First-principles data

Task: estimate the vdW-DF3-opt1 result for BeCd4S5 (space group I-4) (+2.25% biaxial strain in the (001) plane).
Answer: computed smallest direct gap 1.285 eV

Task: estimate the PET-OMat-S (machine-learned potential) result for W2Ru5Al (space group Amm2, #38).
Answer: bulk modulus 265 GPa

Q: What does QSGW give for CsNa2P (space group Fm-3m)?
A: The computed band gap is 2.40 eV.

Task: estimate the HSE06+D3 result for C8H6Br4 (space group P-1, #2) (at a pressure of 2 GPa).
Answer: longest distance from C to its first shell of neighbours 1.477 Å and change in volume -14.20 %

Q: What does HSE06 give for CrBrI2 (space group Cmcm, #63) (remark: not the ground state; doubtful: it includes the strain energy of another functional's geometry)?
A: The formation energy is -0.87 eV per atom.

Q: What does r2SCAN give for FeSi (space group Pm-3m) (-1.5% uniaxial strain along [001], other dimensions held) (remark: doubtful)?
A: The mean Fermi velocity is 1.491 10⁵ m/s.

Task: estimate the mBEEF result for C18H14O2Se2 (space group P-1, #2) (using the C18H14O2S2 cell parameters).
Answer: computed smallest direct gap 1.236 eV

Task: estimate the r2SCAN result for Zr2RuPt3Si4 (space group P-4m2, #115) (at a pressure of 5 GPa).
Answer: volume 15.6 Å³ per atom

Q: What does r2SCAN give for Ag3P11 (space group Cm, #8) (ε_biax = -1% in the (100) plane)?
A: The volume is 20.1 Å³ per atom.
When unstrained Ag3P11 (Cm) is measured, the volume is 20.31 Å³/atom (diffraction).

Task: estimate the GW (G0W0 from HSE06) result for Bi2Si2O7 (space group C2/m, #12) (under biaxial strain of +1% in the (001) plane, other dimensions fixed).
Answer: computed smallest direct gap 4.174 eV

Q: What does r2SCAN+D3(BJ) give for C3F3BrN2S3 (space group P2_1/m, #11)?
A: The computed smallest direct gap is 1.842 eV.

Q: What does LDA give for Pd2BiSbAs2 (space group P21)?
A: The density of states within about 0.4 eV of the Fermi level is 0.379 states/eV per atom.